Simulation summary

| Compound | Symmetry | System | observed | Method | Remark | Result |
|---|---|---|---|---|---|---|
| NaLiTlSb | R3m, No. 160 | - | - | DFT (r2SCAN) | doubtful: two programs disagree under PBEsol | c 18.38 Å |
| Al$_2$In$_2$N$_2$PAs | Pmm2, No. 25 | under biaxial strain of +1% in the (100) plane | - | hybrid DFT (HSE06) | - | calculated band gap E$_g$ 0.00 eV |
| LaPdAu$_2$ | R3m, No. 160 | - | - | DFT (r2SCAN) | - | minimum optical phonon frequency ω$_{min}$ at the Γ point (imaginary modes negative) 34.14 cm^-1 |
| Pt$_7$Te | Fm$\bar{3}$m, No. 225 | - | - | PET-MAD-S 1.6 (machine-learned potential) | - | G$_{Hill}$ 27.36 GPa; Young's modulus (Voigt–Reuss–Hill average) 78.57 GPa; c$_{11}$ 229.5 GPa; c$_{12}$ 193.0 GPa; c$_{44}$ 35.89 GPa; isotropic Poisson ratio (VRH) 0.436 |
| SrBiSbSnO$_6$ | R3, No. 146 | - | - | DFT-LDA | - | average ε$_∞$ 5.615; zero-frequency electronic refractive index (directional average) 2.369; optical birefringence (extraordinary minus ordinary) -0.100 |
| anticotunnite Li$_2$O | - | - | Li2O (Fm-3m): static permittivity = 8.06 (by infrared reflectivity, on a single crystal) | r2SCAN+D4 | - | static dielectric constant ε$_0$ 12.9 |
| LiCd$_2$AlS$_4$ | I$\bar{4}$2m, No. 121 | - | - | DFT (r2SCAN) | - | formation enthalpy -1.16 eV/atom |
| LiRuF$_6$ | P312, No. 149 | biaxially strained by +3% in the (11$\bar{2}$0) plane, cell otherwise fixed | - | hybrid DFT (HSE06) | - | magnetic moment per atom 0.38 μ_B/atom |
| Be2Zn3CdSe3STe2 | P1 | - | - | hybrid DFT (HSE06) | - | directionally averaged hole effective mass (harmonic mean) 0.493 m₀; G$_{Hill}$ 30.35 GPa; Young's modulus (Voigt–Reuss–Hill average) 77.87 GPa; largest normal-mode wavenumber at the simulation cell's Brillouin-zone center 497.0 cm^-1; mixing enthalpy with respect to P1 Be$_2$Zn$_3$CdSe$_4$Te$_2$ and P1 Be$_2$Zn$_3$CdS$_4$Te$_2$ 2.775 meV/atom; isotropic Poisson ratio (VRH) 0.283 |
| CsSnCO$_3$F | P$\bar{6}$m2, No. 187 | - | - | DFT (r2SCAN) | - | formation enthalpy -1.82 eV/atom |
| CsMgAgSe$_2$ | Cmme, No. 67 | - | - | DFT (PBEsol) | - | K$_0$ 21 GPa |
| Cs$_2$K$_2$ZnP$_2$ | R$\bar{3}$m, No. 166 | under biaxial strain of +1.5% in the (11$\bar{2}$0) plane | - | DFT (r2SCAN) | - | c 26.17 Å; crystallographic density D$_x$ 2.831 g cm⁻³; mean nearest-neighbour (NN) spacing 2.900 Å; minimum first-shell coordination distance d$_{min}$ of P 2.207 Å; longest P bond length in the first coordination shell 2.207 Å; lattice strain perpendicular to the (11$\bar{2}$0) planes -0.979 % |
| Al$_4$GaP$_3$Se$_3$ | Pmm2, No. 25 | - | - | HSEsol | - | directionally averaged hole effective mass (harmonic mean) 0.734 m₀; G$_{Hill}$ 34.58 GPa; Young's modulus (Voigt–Reuss–Hill average) 87.33 GPa; largest normal-mode wavenumber at the simulation cell's Brillouin-zone center 467.2 cm^-1; mixing enthalpy with respect to Pmm2 Ga$_5$P$_3$Se$_3$ and Pmm2 Al$_5$P$_3$Se$_3$ -9.795 meV/atom; isotropic Poisson ratio (VRH) 0.263 |
| ZnSiP2 | P-4m2 | - | ZnSiP2 (chalcopyrite, I-42d): band gap = 2.1 eV | hybrid DFT (HSE06) | - | calculated band gap E$_g$ 1.49 eV |
| PbVO2H | P4/mmm | - | - | BLYP | not the ground state; without LO-TO splitting | highest Γ-point phonon frequency 937 cm^-1 |
| PdAgCu | P3m1 | - | - | SevenNet-l3i5 (machine-learned potential) | - | c$_{44}$ 31.53 GPa; isotropic Poisson ratio (VRH) 0.370; polycrystalline longitudinal elastic wave velocity v$_l$ 4.262 km s⁻¹; transverse acoustic velocity v$_T$ in polycrystalline form 1.937 km s⁻¹; elastic Debye temperature θ$_D$ 262.7 K |
| RbNa$_2$Bi | Fm$\bar{3}$m, No. 225 | - | - | hybrid DFT (HSE06) | - | calculated band gap E$_g$ 0.40 eV |
| SrAg2Zn2 | I4/mmm | - | - | DFT (PBEsol) | - | D(E) averaged from about 0.2 eV below to about 0.2 eV above E$_F$ 0.448 states/eV per atom |
| C$_2$HgN$_2$Se$_2$ | P2$_1$/c, No. 14 | - | - | r2SCAN+D3(BJ) | - | formation enthalpy 0.35 eV/atom |
| RhCu$_2$Zn$_4$ | I4/mmm, No. 139 | - | - | DFT (PBEsol) | - | K$_0$ 134 GPa |
| KMg$_4$Sb$_3$ | R$\bar{3}$m, No. 166 | - | - | PBEsol+D3 | - | atomic volume 29.2 A^3/atom |
| MgPtCuIn | F$\bar{4}$3m, No. 216 | - | - | hybrid DFT (HSE06) | - | minimum optical phonon frequency ω$_{min}$ at the Γ point (imaginary modes negative) 85.62 cm^-1 |
| FeB | Cmcm, No. 63 | [100], [001] shear strain component = +2.25% | unstrained FeB (Pnma): ordered moment = 1.1 μB (for Fe, 4 K, magnetisation) | rVV10+SOC | - | D(E) averaged from about 0.2 eV below to about 0.2 eV above E$_F$ 0.754 states/eV per atom; maximum local spin moment 1.494 Bohr magnetons; maximum absolute local orbital moment 0.026 Bohr magnetons |
| K$_4$CdP$_2$ | R$\bar{3}$m, No. 166 | - | - | PET-OMat-S (machine-learned potential) | - | formation enthalpy -0.37 eV/atom |
| Ag$_2$Cu$_3$In | P$\bar{6}$2m, No. 189 | - | - | DFT (PBEsol) | - | minimum optical phonon frequency ω$_{min}$ at the Γ point (imaginary modes negative) 92.38 cm^-1; basal-plane ρ$_e$-ph at 300 K 7.701 uOhm cm; c-axis resistivity due to electron-phonon scattering at 300 K 5.777 uOhm cm; electron-phonon coupling strength λ 0.335; 300 K electron mean free path 14.59 nm |
| SnPtS$_3$Se | Cm, No. 8 | - | - | rVV10 | - | atomic volume 22.7 A^3/atom |
| AgIn | P63/mmc | - | - | DFT-LDA | - | D(E) averaged from about 0.2 eV below to about 0.2 eV above E$_F$ 0.407 states/eV per atom; mean magnitude of the group velocity on the Fermi surface 10.70 10⁵ m/s |
| LiSnN | P6$_3$mc, No. 186 | - | - | DFT (r2SCAN) | - | atomic volume 15.1 A^3/atom |
| LiHfIrGe | F-43m | +3% shear strain between [001] and [110] | - | DFT (PBEsol) | - | static dielectric constant ε$_0$ 27.0 |
| CuBiZrS$_4$ | Imma, No. 74 | - | - | PET-OMat-S (machine-learned potential) | - | K$_0$ 64 GPa |
| MgRh2ZnGa2 | P-3m1 | - | - | DFT (PBEsol) | - | formation enthalpy -0.47 eV/atom |
| Pd$_6$Ag$_2$B | Fm$\bar{3}$m, No. 225 | - | - | SCAN | doubtful: it includes the strain energy of another functional's geometry | formation enthalpy -0.21 eV/atom |